Computed values

| Formula | Space group | Case | measured | Functional | Remark | Calculated E_gap [eV] |
|---|---|---|---|---|---|---|
| NiAs-type CrSb | P63/mmc | at 5 GPa | CrSb (P63/mmc) at ambient pressure: band gap 0 eV (a metal, no gap) | DFT (r2SCAN) | - | 0.00 |
| CsGeBrI₂ | Pmm2 | - | - | vdW-DF-cx | - | 0.58 |
| GeSi₃ | P3m1 | biaxial ε_∥ = -2%, (101̄0) plane | - | GFN1-xTB (tight binding) | doubtful: the gap is so narrow that the bands may be crossed or inverted | 0.11 |
| wurtzite InSb | - | biaxial ε_∥ = -0.8%, (0001) plane | unstrained InSb (zincblende, F-43m): band gap 0.18 eV (298 K) | DFT-PBE | - | 0.00 |
| PbSO3 | P21/m | - | - | DFT-PBE | - | 3.35 |
| ThCr2Si2-type BaRu₂As₂ | - | biaxial ε_∥ = -0.75%, (001) plane | unstrained BaRu2As2 (I4/mmm): band gap 0 eV (a metal, no gap) | DFT-PBE | - | 0.00 |
| Nb-Ga compound Nb₃Ga₂ | P4/mbm | - | - | DFT-PBEsol | - | 0.00 |
| lutetium barium copper oxide (LuBa₂Cu₃O₆) | P4/mmm | biaxial ε_∥ = -2%, (110) plane | - | DFT-PBEsol | - | 0.00 |
| iron nickel fluoride (FeNiF₄) | Cmmm | - | - | DFT-PBEsol | - | 0.00 |
| Al₄PAs₃ | R3m | biaxial ε_∥ = +1.5%, (0001) plane | - | PBE0 | doubtful: the k-mesh, or the interpolation on it, may be too coarse | 2.77 |
| Pb₄C₃Ge | Amm2 | biaxial ε_∥ = -3%, (010) plane | - | LAK | - | 0.00 |
| aluminum antimonide (AlSb) | - | - | band gap 1.62 eV (zincblende) | GW (G0W0@PBEsol) | - | 1.66 |